Calculated properties

| Crystal | Space group | Case | Method | Remark | Result | experiment |
|---|---|---|---|---|---|---|
| orthorhombic Ca₂AgGa | Amm2 | - | DFT (PBE) | - | DOS near E_F (about ±0.2 eV) 0.811 states/eV per atom; average Fermi velocity 4.081 10⁵ m/s | - |
| tetragonal Ti₂CoAl₃ | P4mm | - | RPBE | doubtful: it includes the strain energy of another functional's geometry | formation energy from the elements -0.30 eV atom⁻¹ | - |
| monoclinic CoNi₃Ge₂Si₂ | Pm | - | DFT-LDA | - | DOS near E_F (about ±0.4 eV) 0.344 states/eV per atom | - |
| ordered CaSn₀.₅Ge₀.₅ | - | (010) slab, about 9 Å thick, orientation given in the ordered crystal's axes, with strontium in place of the outermost calcium | optB88-vdW | - | work function Φ 3.31 eV | - |
| rhombohedral Mg₂GeSiO₆ | R3 | neutral silicon on the germanium site, relative to the pure elements, supercell of 40 atoms | r2SCAN meta-GGA | doubtful: it includes the strain energy of another functional's geometry | E_f -2.80 eV | - |
| orthorhombic Mn₂FeGe(100) surface | Ama2 | 6.2 Å thick | DFT (PBEsol) | doubtful | calculated electronic band gap 0.00 eV | - |
| Li2ScInO4 | I-4m2 | (100) surface, 6.4 Å film | DFT (PBEsol) | - | electron affinity (EA) 2.72 eV | - |
| monoclinic ordered Ge₀.₅Si₀.₅O₂(010) surface | Cc | 4.4 Å thick | DFT (PBE) | - | surface energy 0.45 J m-2 | - |
| tetragonal TiBrCl(100) surface | P4/nmm | 11.5 Å thick | HSEsol | - | electron affinity (EA) 3.07 eV | - |
| rhombohedral ScAlO₃ (scandium aluminate) | R3c | (11-20) surface plane, 7.7 Å thick | DFT (PBE) | - | ionisation energy 6.56 eV | - |
| tetragonal LiSb | P4/mmm | neutral hydrogen interstitial, 32-site supercell, μ_Li at the Li-rich limit | DFT (PBEsol) | doubtful | E_f 0.71 eV | - |
| filled skutterudite LaFe₄Sb₁₂ | - | ruthenium-on-iron substitution, 25% Ru doping | MS2 | - | net magnetic moment of the simulation cell (spin only) 0.987 Bohr magnetons; maximum atom-resolved spin moment 0.531 Bohr magnetons | - |
| orthorhombic Li₂CdSiO₄ | Pmm2 | - | MACE-MPA-0 (machine-learned potential) | - | volume per atom 9.6 A^3/atom | Li2CdSiO4 (Pnma): volume 11.11 Å³/atom (diffraction) |
| CoCu3 | C2/c | - | MACE-MPA-0 (machine-learned potential) | - | incompressibility 140 GPa | - |
| tetragonal Ca₂Bi(100) surface | I4/mmm | 12.1 Å thick | PET-OMat-S (machine-learned potential) | - | surface energy 0.51 J m-2 | - |
| 2H-tungsten ditelluride | - | isolated sheet, 3-layer-thick film | HSE06@PBE | - | calculated electronic band gap 1.23 eV | WTe2 (1T' monolayer, Pmn21): band gap 0.06 eV (monolayer, film, doped, ARPES) |
| monoclinic In₂Ga₄As₅Sb | Cm | - | MACE-MPA-0 (machine-learned potential) | - | incompressibility 52 GPa | - |
| cubic HfRh₃ | Pm-3m | - | DFT (PBE) | - | DOS near E_F (about ±0.4 eV) 0.911 states/eV per atom | - |
| rhombohedral InGaZnO₄ (IGZO) | R3m | (11-20) surface plane, 5.0 Å thick | PET-OMat-S (machine-learned potential) | - | surface energy 1.08 J m-2 | - |
| trigonal ordered Si₀.₅Ge₀.₃₇₅Sn₀.₁₂₅ | P3m1 | neutral vacancy on the germanium sublattice (next to 4 Si), 32-atom host supercell | rSCAN | - | DOS near E_F (about ±0.4 eV) 0.177 states/eV per atom | - |
| sulphotsumoite (Bi₃Te₂S) | - | neutral sulfur on the bismuth site (next to 3 S), relative to the pure elements, supercell of 36 atoms | PBE+D3(BJ) | doubtful | E_f 1.70 eV | - |
| trigonal ordered In₀.₂₅Ga₀.₇₅N | P3m1 | - | r2SCAN meta-GGA | doubtful: the cell isn't fully relaxed | calculated width of the largest electronic gap close to E_F 1.034 eV; calculated gap between the highest occupied and lowest unoccupied levels 1.034 eV | In0.25Ga0.75N (alloy, P63mc): band gap 2.55 eV (film, 105 nm, 295 K, optical transmission) |
| rhombohedral BiScO₃ (bismuth scandate) | R3c | - | SevenNet-0 (machine-learned potential) | - | formation energy from the elements -2.42 eV atom⁻¹ | - |
| InAlO3 | R32 | Cd substituting for Al, 25% Cd | r2SCAN meta-GGA | - | calculated width of the largest electronic gap close to E_F 2.396 eV; calculated gap between the highest occupied and lowest unoccupied levels 0.000 eV | - |
| GaB2N3 | Imm2 | (100) surface, 8.2 Å film | DFT (PBEsol) | - | electron affinity (EA) 3.71 eV | - |
| trigonal HfSiC₂ | P3m1 | - | PET-MAD-S 1.6+D3(BJ) (machine-learned potential) | - | incompressibility 174 GPa | - |
| zircon-type hafnium silicate | - | niobium-on-hafnium substitution, 25% Nb doping | DFT (PBE) | - | lattice parameter along the a axis 6.631 Å; lattice parameter c 5.979 Å; average distance from the dopant site to its 8 nearest neighbors 2.185 Å; ΔV/V (per-atom volumes) -0.151 % | - |
| orthorhombic GaAs (gallium arsenide) | Cmc2₁ | - | SCAN | - | calculated electronic band gap 0.81 eV | GaAs (F-43m): band gap 1.42 eV (300 K, bulk) |
| monoclinic Sc₂In₃AlN₆ | C2/m | - | DFT (PBEsol) | - | incompressibility 199 GPa | - |
| ZrPtSe4 | P2/m | - | PBE+D3(BJ) | - | average spacing between neighboring layers 5.882 Å | - |
| β-Sn3N4 | P63/m | (0001) surface, 6.9 Å film | PET-OMat-S (machine-learned potential) | - | surface energy 1.28 J m-2 | - |
| GeSi2C2Sn | P3m1 | - | TPSS | - | DOS near E_F (about ±0.4 eV) 0.123 states/eV per atom | - |